First-principles data

1. monoclinic CuTaO₃ (C2/m): HSE06 calculated band gap 3.0 eV; vs measured: CuTaO3 (R-3c): band gap 2.23 eV (powder, diffuse reflectance)
2. orthorhombic In₃TiAl₂Sb₆ (Pmm2): N12 calculated band gap 0.0 eV